Compound & Symmetry & System & measured & Method & Remark & Result \\
\hline
As$_4$B$_2$Ga$_3$Sb & Imm2, No. 44 & - & - & r²SCAN & - & E$_{form}$ -0.1 eV atom⁻¹ \\
orthorhombic stannous selenide & Pnma, No. 62 & ε = +1.6% along [100], all other strain components zero & unstrained SnSe (orthorhombic (GeS-type, Pnma)): smallest direct gap 1.07 eV (single crystal, 20 K, photoreflectance) & evGW@r²SCAN & - & calculated minimum vertical band gap 1.451 eV \\
C$_2$NbTa & P$\bar{6}$m2, No. 187 & - & - & GGA-PBEsol & - & electronic density of states near the Fermi level (within about 0.2 eV) 0.424 states/eV per atom; mean carrier speed at the Fermi energy 6.315 10⁵ m/s; Drude ħω_p (rms average over x, y and z) 6.379 eV; bare in-plane plasma frequency ω$_p$,ab 5.574 eV; intraband plasma energy for polarisation parallel to the c axis 7.740 eV; bulk resistivity × MFP, directional mean 8.516 10⁻¹⁶ Ω m² \\
Al$_2$As$_3$In$_2$Sb & Amm2, No. 38 & - & - & r²SCAN & - & cell volume per atom 27 Å³ per atom \\
Fr$_3$SeTe & P$\bar{6}$, No. 174 & - & - & PET-MAD-S 1.6 (machine-learned potential) & doubtful & isotropic shear modulus μ (Hill approximation) 5.62 GPa; Young's modulus (Voigt–Reuss–Hill average) 15.08 GPa; c$_{11}$ 21.45 GPa; c$_{12}$ 13.60 GPa; c$_{13}$ 13.21 GPa; c$_{33}$ 20.55 GPa \\
Ir$_2$RuW & I$\bar{4}$m2, No. 119 & - & - & DFT-LDA & - & electronic density of states near the Fermi level (within about 0.2 eV) 0.750 states/eV per atom; mean carrier speed at the Fermi energy 4.769 10⁵ m/s \\
Ir4BiSb3P4 & P1 & - & - & GGA-PBEsol & - & incompressibility 162 GPa \\
Al2CaSiSn & P3m1 & fixed SrAl2SiSn cell & - & r²SCAN & - & ρλ figure of merit for c-axis transport 142.0 10⁻¹⁶ Ω m² \\
B20 AlPt & - & - & - & r²SCAN & - & cell volume per atom 15 Å³ per atom \\
Cl$_3$K$_2$Tl & Immm, No. 71 & - & - & GGA-PBEsol & - & cell volume per atom 31 Å³ per atom \\
BiF$_6$HgRb & P312, No. 149 & - & - & r²SCAN & - & a-axis length 6.253 angstrom; volumetric mass density 5.333 g/cm³; average nearest-neighbor distance ⟨d$_{NN}$⟩ 2.338 angstrom \\
B$_2$Pt$_3$Y & P6/mmm, No. 191 & - & - & AM05 & doubtful: it includes the strain energy of another functional's geometry & E$_{form}$ -0.6 eV atom⁻¹ \\
MoTe$_8$TiW$_2$ & P3m1, No. 156 & - & - & rVV10 & - & E$_{form}$ -0.2 eV atom⁻¹ \\
MgCuInS3 & Cm & - & - & optPBE-vdW & - & electron band mass 0.15 m_e \\
CaCu$_4$In & F$\bar{4}$3m, No. 216 & under uniaxial strain of -0.75% in the [001] direction & - & HSE & - & cell volume per atom 16 Å³ per atom \\
Co$_2$P$_2$Y & Fmmm, No. 69 & - & - & HSE & - & electronic density of states near the Fermi level (within about 0.4 eV) 0.219 states/eV per atom; spin polarisation of the electronic states near the Fermi level 6.27 %; largest single-site spin moment (m$_{max}$) 1.035 μ_B \\